Calculated properties

At the vdW-DF level, cubic Au3In (Pm-3m) shows a lowest ω_opt(Γ) (< 0 if imaginary) of 49.94 cm^-1.

At the DFT-r2SCAN level, Ba2SnPbO6 (C2/m) (-2% uniaxial strain along [100]) shows a lowest ω_opt(Γ) (< 0 if imaginary) of 35.34 cm^-1.

At the MACE-MPA-0 (machine-learned potential) level, Sc4GeSe2O (P2/m) shows a lowest ω_opt(Γ) (< 0 if imaginary) of 81.12 cm^-1.

At the DFT-PBEsol level, orthorhombic Ir5Tl (Cmmm) (in the Pt5Tl lattice) shows a lowest ω_opt(Γ) (< 0 if imaginary) of 52.84 cm^-1.

According to DFT-PBEsol, Ruddlesden-Popper strontium orthotitanate (I4/mmm) (+0.75% shear deformation between [001] and [110]) has a lowest ω_opt(Γ) (< 0 if imaginary) of 113.9 cm^-1, a lattice thermal conductivity at 300 K, averaged over x, y and z of 5.401 W/mK, a phonon thermal conductivity perpendicular to the c-axis at 300 K of 5.834 W/mK, a c-axis κ_lat at 300 K of 4.536 W/mK and an orientation-averaged phonon thermal conductivity at 300 K for isotopically pure material of 5.419 W/mK. In the lab, Sr2TiO4 (I4/mmm) shows a thermal conductivity of 2.9 W/(m K) (film, 200 nm, along c, 295 K, time-domain thermoreflectance).

According to PET-OMat-S (machine-learned potential), monoclinic Be2Ge2P3As (C2) has a lowest ω_opt(Γ) (< 0 if imaginary) of 122.3 cm^-1.

According to HISS, TiSi (P63/mmc) has a lowest ω_opt(Γ) (< 0 if imaginary) of 178.1 cm^-1.

According to DFT-PBEsol, tetragonal VPd7 (I4/mmm) (under uniaxial strain of +2% in the [110] direction) has a lowest ω_opt(Γ) (< 0 if imaginary) of 98.10 cm^-1.